Computed values

r²SCAN gives CaMg3Si4O12 in C2 a pressure coefficient dω/dp of the highest optical phonon of 6.3 cm-1/GPa, a γi of the highest-frequency mode of 0.56 and an elastic bulk modulus of 95 GPa.
r²SCAN predicts that ReBe22 in Fd-3m has a pressure coefficient dω/dp of the highest optical phonon of 7.3 cm-1/GPa, a γi of the highest-frequency mode of 1.11, a lowest mode gamma of vibrations at 50 cm-1 or higher of 0.05 and an elastic bulk modulus of 140 GPa. In the lab, it shows a bulk modulus of 155 GPa (cubic ZrZn22 type, powder, 300 K, high-pressure synchrotron x-ray diffraction).
r²SCAN predicts that K2PdO2 in Immm has a pressure coefficient dω/dp of the highest optical phonon of 5.9 cm-1/GPa, a γi of the highest-frequency mode of 0.68, a lowest mode gamma of vibrations at 50 cm-1 or higher of 0.62 and an elastic bulk modulus of 60 GPa.
r2SCAN+U predicts that Mg14ZnNiO16 in Pmmm has a pressure coefficient dω/dp of the highest optical phonon of 3.3 cm-1/GPa, a γi of the highest-frequency mode of 0.89, a lowest mode gamma of vibrations at 50 cm-1 or higher of 0.45 and an elastic bulk modulus of 171 GPa.
r²SCAN predicts that γ-Y2Si2O7 in P21/c has a pressure coefficient dω/dp of the highest optical phonon of 4.5 cm-1/GPa, a γi of the highest-frequency mode of 0.57, a lowest mode gamma of vibrations at 50 cm-1 or higher of -2.7 and an elastic bulk modulus of 142 GPa. When Y2Si2O7 (P21/c) is measured, the bulk modulus is 112 GPa (γ, ceramic).
r2SCAN+rVV10 predicts that Sr₂Ca₂SbAsO in I4mm, tetragonal has a pressure coefficient dω/dp of the highest optical phonon of 14.3 cm-1/GPa, a γi of the highest-frequency mode of 2.23, a lowest mode gamma of vibrations at 50 cm-1 or higher of 0.06 and an elastic bulk modulus of 53 GPa.
r²SCAN predicts that G-phase Ti₆Ni₇Al₁₆ has a pressure coefficient dω/dp of the highest optical phonon of 4.8 cm-1/GPa, a γi of the highest-frequency mode of 1.62, a lowest mode gamma of vibrations at 50 cm-1 or higher of 1.27 and an elastic bulk modulus of 143 GPa.
r²SCAN predicts that AgAsF₆ (silver hexafluoroarsenate) in R3̄, rhombohedral has a pressure coefficient dω/dp of the highest optical phonon of 7.0 cm-1/GPa, a γi of the highest-frequency mode of 0.17, a lowest mode gamma of vibrations at 50 cm-1 or higher of 0.0 and an elastic bulk modulus of 17 GPa.
r²SCAN predicts that gamma2-Mn₅Al₈ in R3m, rhombohedral has a pressure coefficient dω/dp of the highest optical phonon of 6.8 cm-1/GPa, a γi of the highest-frequency mode of 1.46, a lowest mode gamma of vibrations at 50 cm-1 or higher of 1.24 and an elastic bulk modulus of 86 GPa.
r²SCAN gives the calcium indium oxide Ca₆InO₈ in Fm3̄m, cubic a pressure coefficient dω/dp of the highest optical phonon of 2.5 cm-1/GPa, a γi of the highest-frequency mode of 0.53, a lowest mode gamma of vibrations at 50 cm-1 or higher of 0.2 and an elastic bulk modulus of 105 GPa.
r²SCAN gives CaCu2SiS4 in I-42m a pressure coefficient dω/dp of the highest optical phonon of 10.0 cm-1/GPa, a γi of the highest-frequency mode of 1.13, a lowest mode gamma of vibrations at 50 cm-1 or higher of -1.6 and an elastic bulk modulus of 58 GPa.
r²SCAN gives the barium palladium sulfide BaPd₂S₄ in P2₁/m, monoclinic a pressure coefficient dω/dp of the highest optical phonon of 2.8 cm-1/GPa, a γi of the highest-frequency mode of 0.30, a lowest mode gamma of vibrations at 50 cm-1 or higher of 0.1 and an elastic bulk modulus of 51 GPa.